Simulation summary

When K2 O2 (Cmce) is measured, the volume is 19.10 Å³/atom (diffraction). With BLYP, we obtain for K2 O2 (space group Cmce, orthorhombic) an atomic volume of 20 Å³/atom.
When BaSO4 (Pnma) is measured, the volume is 14.45 Å³/atom (diffraction). With PBEsol, we obtain for BaSO4 (space group Pnma) an atomic volume of 14 Å³/atom.
When Sn3 Y5 (P63/mcm) is measured, the volume is 28.03 Å³/atom (diffraction). With BLYP, we obtain for Sn3 Y5 (space group P6<sub>3</sub>/mcm, hexagonal) an atomic volume of 30 Å³/atom.
When Na1 P2 S6 Sm1 (P21/c) is measured, the volume is 21.80 Å³/atom (diffraction). With RPBE, we obtain for Na1 P2 S6 Sm1 (space group P2<sub>1</sub>/c, monoclinic) an atomic volume of 25 Å³/atom.
As measured, B4 K2 O7 (P-1) has a volume of 11.92 Å³/atom (diffraction). With LAK, we obtain for B4 K2 O7 (space group P-1, triclinic) an atomic volume of 12 Å³/atom.
In experiments on Cs1 Lu7 S11 (Cmce), the volume is 25.13 Å³/atom (293 K, diffraction). Calculations on Cs1 Lu7 S11 (space group Cmce, orthorhombic) with r2SCAN0 yield an atomic volume of 25 Å³/atom.
When Ga4 Se7 Sn1 (Pc) is measured, the volume is 26.25 Å³/atom (293 K, diffraction). Calculations on Ga4 Se7 Sn1 (space group Pc, monoclinic) with HSE06 yield an atomic volume of 27 Å³/atom.
Experiment gives Ca1 Mg1 Si1 (Pnma) a volume of 22.93 Å³/atom (296 K, diffraction). With revTPSS, we obtain for Ca1 Mg1 Si1 (space group Pnma, orthorhombic) an atomic volume of 23 Å³/atom.
In experiments on YB2 (P6/mmm), the volume is 11.98 Å³/atom (diffraction). Calculations on AlB2-type YB<sub>2</sub> with MS2 yield an atomic volume of 12 Å³/atom.
With vdW-DF3-opt2, we obtain for Cr1 O6 Sc3 (space group R-3, rhombohedral) an atomic volume of 11 Å³/atom.
In the lab, TmPO4 (I41/amd) shows a volume of 11.62 Å³/atom (diffraction). With B3LYP, we obtain for zircon-type TmPO<sub>4</sub> an atomic volume of 12 Å³/atom.
Measurements on NaBF4 (Cmcm) find a volume of 12.11 Å³/atom (diffraction). Calculations on ferruccite (NaBF4) (space group Cmcm) with r²SCAN yield an atomic volume of 12 Å³/atom.
Measurements on IrSi3 (P63mc) find a volume of 13.57 Å³/atom (diffraction). Calculations on IrSi3 (space group P63mc) with vdW-DF-cx yield an atomic volume of 15 Å³/atom.
In experiments on O12 Rb2 Se4 Zn3 (P21/c), the volume is 17.32 Å³/atom (293 K, diffraction). Calculations on O12 Rb2 Se4 Zn3 (space group P2<sub>1</sub>/c, monoclinic) with rev-vdW-DF2 yield an atomic volume of 17 Å³/atom.
Experimentally, Cs5 P5 Se12 (P-4) has a volume of 33.46 Å³/atom (292 K, diffraction). With LAK, we obtain for Cs5 P5 Se12 (space group P-4, tetragonal) an atomic volume of 35 Å³/atom.
In experiments on Li2 Mo1 O4 (R-3), the volume is 13.49 Å³/atom (150 K, diffraction). With HSEsol, we obtain for Li2 Mo1 O4 (space group R-3, rhombohedral) an atomic volume of 13 Å³/atom.
Experimentally, LiGaSe2 (Pna21) has a volume of 22.98 Å³/atom (diffraction). Calculations on orthorhombic LiGaSe<sub>2</sub> with B3LYP yield an atomic volume of 24 Å³/atom.
Calculations on B1 HfC with r2SCAN0 yield an atomic volume of 12 Å³/atom.
Experimentally, Cs2 Hg1 Se8 Sn3 (P212121) has a volume of 33.20 Å³/atom (293 K, diffraction). With vdW-DF-cx, we obtain for Cs2 Hg1 Se8 Sn3 (space group P2<sub>1</sub>2<sub>1</sub>2<sub>1</sub>, orthorhombic) an atomic volume of 33 Å³/atom.
In the lab, FeF2 (P42/mnm) shows a volume of 12.17 Å³/atom (diffraction). With rev-vdW-DF2, we obtain for rutile-type FeF<sub>2</sub> an atomic volume of 12 Å³/atom.
When Lu1 Pr1 Se3 (Cmcm) is measured, the volume is 25.67 Å³/atom (193 K, diffraction). With HSE06, we obtain for Lu1 Pr1 Se3 (space group Cmcm, orthorhombic) an atomic volume of 26 Å³/atom.
Measurements on B6 La1 (Pm-3m) find a volume of 10.26 Å³/atom (diffraction). With HSE06, we obtain for B6 La1 (space group Pm-3m, cubic) an atomic volume of 10 Å³/atom.
Experimentally, Cs2 Ge3 Se8 Zn1 (P212121) has a volume of 30.14 Å³/atom (293 K, diffraction). With LDA, we obtain for Cs2 Ge3 Se8 Zn1 (space group P2<sub>1</sub>2<sub>1</sub>2<sub>1</sub>, orthorhombic) an atomic volume of 28 Å³/atom.
Experiment gives GeS2 (Fdd2) a volume of 24.82 Å³/atom (diffraction). With PET-OMat (a learned potential that was trained on PBE), at its own relaxed structure and not DFT's, we obtain for orthorhombic GeS<sub>2</sub> (space group Fdd2, orthorhombic) an atomic volume of 29 Å³/atom.
With PBE, we obtain for Co1 P2 (space group P2<sub>1</sub>/c, monoclinic) an atomic volume of 13 Å³/atom.
Experiment gives BiVO2(SeO3)2 (P21/c) a volume of 13.71 Å³/atom (293 K, diffraction). With B3LYP, we obtain for BiVO2(SeO3)2 (space group P21/c) (remark: it relaxed far from the starting structure) an atomic volume of 16 Å³/atom.
In the lab, CuFeO2 (R-3m) shows a volume of 11.41 Å³/atom (diffraction). With r2SCANh, we obtain for delafossite CuFeO<sub>2</sub> (space group R-3m, rhombohedral) an atomic volume of 11 Å³/atom.
Experimentally, B3 Ca4 Gd1 O10 (Cm) has a volume of 12.49 Å³/atom (diffraction). Calculations on B3 Ca4 Gd1 O10 (space group Cm, monoclinic) with HSE06+D3 yield an atomic volume of 12 Å³/atom.
With LAK, we obtain for HfAu2 (space group I4/mmm) an atomic volume of 19 Å³/atom.
With revPBE, we obtain for Gd1 In3 (space group Pm-3m, cubic) an atomic volume of 26 Å³/atom.
As measured, PtS2 (P-3m1) has a volume of 18.26 Å³/atom (diffraction). Calculations on 1T-PtS<sub>2</sub> with OFR2 yield an atomic volume of 19 Å³/atom.
Experiment gives B4 Mg1 (Pnma) a volume of 9.04 Å³/atom (diffraction). With revPBE, we obtain for B4 Mg1 (space group Pnma, orthorhombic) an atomic volume of 9 Å³/atom.